Computed values

Q: What does DFT (PBEsol) give for Ni₄In₅Sn₃ (P-43m, #215)?
A: The volume is 19.2 Å³ per atom.

Q: What does OFR2 give for cubic perovskite BaMoO₃ (+1% uniaxial deformation along [001])?
A: The volume is 13.0 Å³ per atom.

Q: What does DFT (LDA) give for Sc₂InN₃ (Immm, #71)?
A: The volume is 11.3 Å³ per atom.

Q: What does hybrid DFT (HSE06) give for RuPb₂ (I4/mcm, #140)?
A: The volume is 21.4 Å³ per atom.

Task: estimate the r2SCAN+D3(BJ)-ATM result for InGa7Se6S2 (P3m1) (+2% uniaxial strain along [11-20]).
Answer: volume 24.8 Å³ per atom

Task: estimate the MACE-MPA-0 (machine-learned potential) result for FeGa (Cmcm, #63) (remark: not the ground state; doubtful: it relaxed to a cell whose proportions differ from the given one's by over 8%).
Answer: volume 13.4 Å³ per atom
Experimentally, FeGa (R-3m) has a volume of 13.33 Å³/atom (diffraction).

Task: estimate the Tersoff (force field) result for 2H-SiC (P63mc).
Answer: volume 10.1 Å³ per atom
In experiments on SiC (P63mc), the volume is 10.34 Å³/atom (diffraction).

Task: estimate the DFT (r2SCAN) result for ZrV₂C₂ (Immm, #71).
Answer: volume 12.3 Å³ per atom